Simulation summary

We ran r²SCAN on Au$_3$HSe$_2$O$_8$ [C2/m] and found that its ΔH$_f$ is -0.5 eV per atom.

We ran HSE on bixbyite In$_2$O$_3$ and found that its ΔH$_f$ is -1.6 eV per atom. Experimentally, In2O3 (Ia-3) has a formation enthalpy of -925.8 kJ/mol (298 K, Kubaschewski thermochemical tables).

When Y$_3$MnO$_6$ [Ibca] is calculated with r2SCAN+U, the ΔH$_f$ is -3.4 eV per atom.

When GaV$_2$O$_4$ [Cm] is calculated with r2SCAN+U, the ΔH$_f$ is -2.4 eV per atom.

We ran r2SCAN+U on Hf$_2$TiO$_5$ [Cmcm] and found that its ΔH$_f$ is -3.5 eV per atom.

We ran r²SCAN on MnFe$_2$Ir [P4/mmm] and found that its ΔH$_f$ is -0.2 eV per atom.

We ran r²SCAN on CuMnOSe [Pmmn] and found that its ΔH$_f$ is -1.1 eV per atom.

We ran r²SCAN on HfIn [Cmcm] (no spin) and found that its ΔH$_f$ is -0.2 eV per atom.

We ran r2SCAN+rVV10 on MoS [R$\bar{3}$m] and found that its ΔH$_f$ is -0.5 eV per atom.

We ran r2SCAN+U+rVV10 on TiCF$_7$ [I4/mmm] and found that its ΔH$_f$ is -2.6 eV per atom.

When Hf$_3$In$_2$Ga [Pbcm] is calculated with r²SCAN, the ΔH$_f$ is -0.3 eV per atom.

When Fe3Ge [Fm-3m] is calculated with r²SCAN, the ΔH$_f$ is 0.0 eV per atom.

We ran r²SCAN on Fe5Co2Al7 [C2/m] and found that its ΔH$_f$ is -0.3 eV per atom.

We ran r²SCAN on Mo$_5$Ge$_3$ [I4/mcm] (no spin) and found that its ΔH$_f$ is -0.1 eV per atom.

When YMgSiH [Pnma] is calculated with r2SCAN+rVV10, the ΔH$_f$ is -0.6 eV per atom.

We ran r2SCAN+rVV10 on CsPbH$_3$ [Pm$\bar{3}$m] and found that its ΔH$_f$ is 0.0 eV per atom.

When Hf$_3$N$_4$ [C2/m] is calculated with r²SCAN, the ΔH$_f$ is -1.8 eV per atom.

We ran r2SCAN+U on Na2AgCoF7 [C2/c] and found that its ΔH$_f$ is -2.2 eV per atom.

When Nb$_3$N$_4$ [C2/m] is calculated with r²SCAN, the ΔH$_f$ is -1.2 eV per atom.

We ran r2SCAN+U on NiFe$_2$SiO$_6$ [Pbca] and found that its ΔH$_f$ is -2.0 eV per atom.

When Cd$_3$Be$_2$O$_5$ [Cmc2$_1$] is calculated with r²SCAN, the ΔH$_f$ is -1.8 eV per atom.

When Co2InAlO6 [Pnma] (no spin) is calculated with r2SCAN+U, the ΔH$_f$ is -1.9 eV per atom.

We ran r²SCAN on GaRhF$_6$ [P2$_1$/c] and found that its ΔH$_f$ is -2.4 eV per atom.

We ran r2SCAN+rVV10 on LuMnAsTe [P4/nmm] and found that its ΔH$_f$ is -1.0 eV per atom.